[DFT-r2SCAN] CdMg₃S₃Te [#156]: a-axis length = 4.187 angstrom, c-axis lattice parameter = 13.60 angstrom
[DFT-PBE] M-type LuTaO4 [C2/c], Ca substituting for Lu, 1 in 4: a-axis length = 7.024 angstrom, b-axis length = 10.93 angstrom, c-axis lattice parameter = 5.073 angstrom, mean dopant-site bond length (CN = 8) = 2.423 angstrom, lattice volume change on a per-atom basis = 1.956 %
[DFT-PBEsol] TaW [#12]: a-axis length = 10.17 angstrom, b-axis length = 3.198 angstrom, c-axis lattice parameter = 6.462 angstrom, theoretical density = 18.29 g cm⁻³, mean distance to the closest neighbouring atom = 2.753 angstrom, conventional-cell β = 109.1 °
[DFT-PBEsol] Sb₃N₅ [#63]: a-axis length = 4.013 angstrom, b-axis length = 10.57 angstrom, c-axis lattice parameter = 10.37 angstrom, theoretical density = 6.573 g cm⁻³, mean distance to the closest neighbouring atom = 2.058 angstrom, min. internuclear distance = 2.007 angstrom
[PBE+D3(BJ)] MoReS4 [C2/m]: a-axis length = 24.69 angstrom, b-axis length = 3.113 angstrom, c-axis lattice parameter = 5.448 angstrom, theoretical density = 6.669 g cm⁻³, mean distance to the closest neighbouring atom = 2.386 angstrom, conventional-cell β = 102.6 °
[DFT-r2SCAN] Na₃BiO₄ [#13]: a-axis length = 5.828 angstrom, b-axis length = 6.665 angstrom, c-axis lattice parameter = 5.655 angstrom; vs lab value: a = 5.871, b = 6.696 Å (diffraction, on the paper's own axes)
[DFT-PBE] YPb₂TaO₆ [#38]: a-axis length = 8.138 angstrom, b-axis length = 6.200 angstrom, c-axis lattice parameter = 6.422 angstrom
[DFT-PBE] Mg₆As₂BiSb [#42], Se_As, 1 out of 10: a-axis length = 8.911 angstrom, b-axis length = 9.341 angstrom, c-axis lattice parameter = 13.28 angstrom, mean dopant-site bond length (CN = 6) = 2.852 angstrom, lattice volume change on a per-atom basis = 0.813 %
[DFT-r2SCAN] Na₂TaNbO₆ [#5]: a-axis length = 5.163 angstrom, b-axis length = 9.658 angstrom, c-axis lattice parameter = 5.514 angstrom
[DFT-PBE] NbBi [#109]: a-axis length = 3.843 angstrom, c-axis lattice parameter = 12.56 angstrom, theoretical density = 10.81 g cm⁻³, mean distance to the closest neighbouring atom = 2.886 angstrom, mean interatomic distance between niobium and its 6 nearest neighbouring atoms = 2.890 angstrom
[DFT-PBE] HfZr₃Si₈ [#21], W_Zr (next to 10 Si and 4 Zr), 11.1% W substitution: a-axis length = 5.059 angstrom, b-axis length = 8.927 angstrom, c-axis lattice parameter = 8.624 angstrom, mean dopant-site bond length (CN = 14) = 2.933 angstrom, lattice volume change on a per-atom basis = -1.899 %
[r2SCAN+D3(BJ)] WHfS₄ [#187], P_S (next to 3 Hf), 25% P substitution: a-axis length = 3.245 angstrom, c-axis lattice parameter = 12.80 angstrom, mean dopant-site bond length (CN = 3) = 2.705 angstrom, lattice volume change on a per-atom basis = -1.837 %
[DFT-PBEsol] B2 RuSi: a-axis length = 2.911 angstrom, theoretical density = 8.698 g cm⁻³, mean distance to the closest neighbouring atom = 2.521 angstrom, min. internuclear distance = 2.521 angstrom; vs lab value: a = 2.9 Å (α, CsCl type), density 8.5 g/cm³ (β, B2)
[DFT-PBEsol] TaPtAl₂ [#26]: a-axis length = 4.526 angstrom, b-axis length = 5.672 angstrom, c-axis lattice parameter = 4.862 angstrom, theoretical density = 11.44 g cm⁻³, mean distance to the closest neighbouring atom = 2.710 angstrom, min. internuclear distance = 2.685 angstrom
[DFT-r2SCAN] Hg₃Zn₃Se₅Te [#156], Bi_Se (site 5 of 5), 6.67% Bi substitution: a-axis length = 4.196 angstrom, c-axis lattice parameter = 21.35 angstrom, mean dopant-site bond length (CN = 4) = 2.837 angstrom, lattice volume change on a per-atom basis = 0.457 %
[DFT-PBE] LaB2C2 [C2/m]: a-axis length = 7.639 angstrom, b-axis length = 7.639 angstrom, c-axis lattice parameter = 3.983 angstrom
[DFT-PBE] L11 CoPt [R-3m]: a-axis length = 2.705 angstrom, c-axis lattice parameter = 12.92 angstrom, theoretical density = 15.46 g cm⁻³, mean distance to the closest neighbouring atom = 2.660 angstrom, min. internuclear distance = 2.660 angstrom; vs lab value: CoPt (P4/mmm): density 15.5 g/cm³
[PBE+D3(BJ)] InGaSSe [#156]: a-axis length = 3.806 angstrom, c-axis lattice parameter = 16.10 angstrom
[DFT-PBE] MnZnS₂ [#8]: a-axis length = 6.626 angstrom, b-axis length = 3.880 angstrom, c-axis lattice parameter = 6.772 angstrom
[DFT-PBEsol] YInN₂ [#123]: a-axis length = 3.370 angstrom, c-axis lattice parameter = 4.768 angstrom, theoretical density = 7.107 g cm⁻³, mean distance to the closest neighbouring atom = 2.383 angstrom, min. internuclear distance = 2.383 angstrom
[r2SCAN+D3(BJ)] TaMoSSe₃ [#156], P_Se (site 2 of 3), 16.7% P substitution: a-axis length = 3.344 angstrom, c-axis lattice parameter = 12.62 angstrom, mean dopant-site bond length (CN = 3) = 2.442 angstrom, lattice volume change on a per-atom basis = -1.245 %
[DFT-PBE] baddeleyite-type TaNO, S_N, 1 out of 8: a-axis length = 5.093 angstrom, b-axis length = 5.137 angstrom, c-axis lattice parameter = 5.354 angstrom, mean dopant-site bond length (CN = 4) = 2.363 angstrom, lattice volume change on a per-atom basis = 5.027 %
[DFT-PBE] ZnO [F-43m], N substituting for O, 1 in 16: a-axis length = 4.626 angstrom, mean dopant-site bond length (CN = 4) = 1.948 angstrom, lattice volume change on a per-atom basis = -0.166 %
[PBE+D3(BJ)] Mo2SSe3 [P3m1], As substituting for Se (site 2 of 3), 1 in 12: a-axis length = 3.251 angstrom, c-axis lattice parameter = 12.37 angstrom, mean dopant-site bond length (CN = 3) = 2.521 angstrom, lattice volume change on a per-atom basis = -1.078 %
[DFT-r2SCAN] HfTiO₄ [#12]: a-axis length = 12.63 angstrom, b-axis length = 3.851 angstrom, c-axis lattice parameter = 6.761 angstrom, conventional-cell β = 106.7 °
[DFT-PBEsol] CrMoCN [#187], B_C, 1 out of 8: a-axis length = 2.772 angstrom, c-axis lattice parameter = 10.86 angstrom, mean dopant-site bond length (CN = 6) = 2.132 angstrom, lattice volume change on a per-atom basis = 0.604 %
[PBE+D3(BJ)] TiIrBr₆ [#5]: a-axis length = 6.358 angstrom, c-axis lattice parameter = 6.473 angstrom, theoretical density = 5.610 g cm⁻³, mean distance to the closest neighbouring atom = 2.515 angstrom, conventional-cell β = 108.5 °, average interlayer distance d = 6.138 angstrom
[PBE+D3(BJ)] Mo₄S₇Se [#156], Br_S (site 5 of 7), 14.3% Br substitution: a-axis length = 3.171 angstrom, c-axis lattice parameter = 24.94 angstrom, mean dopant-site bond length (CN = 3) = 2.684 angstrom, lattice volume change on a per-atom basis = 3.090 %
[DFT-PBE] NaCl-type SrSe: a-axis length = 6.301 angstrom, theoretical density = 4.423 g cm⁻³, mean distance to the closest neighbouring atom = 3.151 angstrom, mean interatomic distance between selenium and its 6 nearest neighbouring atoms = 3.151 angstrom; vs lab value: a = 6.23 Å (diffraction), density 4.53 g/cm³ (rock-salt, calculated density)
[DFT-PBE] lucabindiite (KAs₄O₆Cl), Ge_As, 1 out of 12: a-axis length = 5.360 angstrom, c-axis lattice parameter = 9.227 angstrom, mean dopant-site bond length (CN = 3) = 1.856 angstrom, lattice volume change on a per-atom basis = 0.891 %
[DFT-PBEsol] GaAl₅N₆ [#156], Zn_Ga, 1 out of 4: a-axis length = 3.120 angstrom, c-axis lattice parameter = 15.12 angstrom, mean dopant-site bond length (CN = 4) = 1.987 angstrom, lattice volume change on a per-atom basis = 0.125 %
[DFT-PBEsol] AuCuO [Cmme], Hg substituting for Cu, 1 in 8 (remark: doubtful): a-axis length = 6.683 angstrom, mean dopant-site bond length (CN = 2) = 2.380 angstrom, lattice volume change on a per-atom basis = 2.300 %